Simulation summary

Q: What does PBEsol give for Hf2TaGe2 (P4/mbm)?
A: The incompressibility is 168 GPa.

Task: estimate the PBEsol result for Cu2CdGeSe2Te2 (Fmm2).
Answer: incompressibility 59 GPa

Q: What does PET-OMat-S (machine-learned potential) give for Hf3ZrCo2 (Pmc21)?
A: The incompressibility is 127 GPa.

Q: What does PBEsol give for yttrium bismuth telluride (Y₄BiTe₃) (No. 65)?
A: The incompressibility is 66 GPa.

Task: estimate the WC result for Hg2MgZnSe4 (I-4).
Answer: incompressibility 54 GPa

Q: What does rVV10 give for Ga₂TeS (No. 12)?
A: The incompressibility is 28 GPa.

Task: estimate the PBEsol result for CaNb2IrPt (Fmm2).
Answer: incompressibility 148 GPa

Q: What does HSE06 give for La6CN2O3 (C2/m)?
A: The incompressibility is 127 GPa.

Task: estimate the MACE-MPA-0 (machine-learned potential) result for lutetium scandium zinc silicide (Lu₅ScZn₅Si) (No. 35).
Answer: incompressibility 67 GPa

Q: What does r2SCAN give for L12 Fe₃Ga (No. 221)?
A: The incompressibility is 172 GPa.

Task: estimate the r2SCAN result for rubidium calcium zinc selenide (Rb₂CaZn₂Se₄) (No. 12).
Answer: incompressibility 28 GPa

Task: estimate the SevenNet-l3i5 (machine-learned potential) result for Cd₂HgS₂Te (No. 119).
Answer: incompressibility 44 GPa

Q: What does PBEsol give for Ti₂Ni₂Ga intermetallic (No. 127)?
A: The incompressibility is 165 GPa.

Task: estimate the PET-OMat-S (machine-learned potential) result for Hf₄Ir₄Co₄Zn₃In (No. 215).
Answer: incompressibility 182 GPa

Task: estimate the PET-OMat-S (machine-learned potential) result for Nb3MoCo8 (P3m1).
Answer: incompressibility 195 GPa

Task: estimate the PBEsol result for Ta₃W₃Mo₂ intermetallic (No. 71).
Answer: incompressibility 269 GPa

Task: estimate the MACE-MPA-0 (machine-learned potential) result for Na₂CdGeO₄ (No. 82).
Answer: incompressibility 63 GPa

Q: What does PET-OMat-S+D3(BJ) (machine-learned potential) give for Bi2Sb2S2TeSe3 (Cm)?
A: The incompressibility is 33 GPa.

Q: What does SevenNet-0 (machine-learned potential) give for Ba₃CaMg₄Bi₈ intermetallic (No. 107)?
A: The incompressibility is 23 GPa.

Task: estimate the PET-OMat-S (machine-learned potential) result for Pd₃NiSi₂Ge₂ (No. 6).
Answer: incompressibility 135 GPa

Task: estimate the PET-MAD-S 1.6 (machine-learned potential) result for zirconium titanium silver nitride (ZrTi₂AgN) (No. 123).
Answer: incompressibility 156 GPa

Q: What does LDA give for SrAg2Zn (R3m)?
A: The incompressibility is 55 GPa.

Q: What does BEEF-vdW give for Sb2Se3 (C2/m)?
A: The incompressibility is 17 GPa.
Experimentally, Sb2Se3 (Pnma) has a bulk modulus of 30 GPa (powder, pressure-volume equation of state).

Q: What does MEAM (force field) give for MnFe₂CoNi₆ intermetallic (No. 11)?
A: The incompressibility is 185 GPa.

Q: What does PET-OMat-S (machine-learned potential) give for Al3InPSb3 (Pm)?
A: The incompressibility is 50 GPa.

Task: estimate the PET-OMat-S+D3(BJ) (machine-learned potential) result for bismuth indium selenide (Bi₃InSe₆) (No. 36).
Answer: incompressibility 46 GPa

Task: estimate the SevenNet-l3i5 (machine-learned potential) result for Hf₂Zr₄Pt₃AuNi₂Al₆ (No. 8).
Answer: incompressibility 137 GPa

Task: estimate the PET-OMAD-S+D3(BJ) (machine-learned potential) result for CaMg₂PBi (No. 156).
Answer: incompressibility 50 GPa

Task: estimate the MACE-MPA-0 (machine-learned potential) result for ZnInAl₁₀ intermetallic (No. 12).
Answer: incompressibility 76 GPa

Task: estimate the PET-OMAD-S (machine-learned potential) result for Y₃CuZnAg intermetallic (No. 139).
Answer: incompressibility 68 GPa

Q: What does PBEsol give for Ba4Ni4SiGe7 (Cm)?
A: The incompressibility is 74 GPa.

Q: What does r2SCAN give for CrIr₃ intermetallic (No. 221)?
A: The incompressibility is 313 GPa.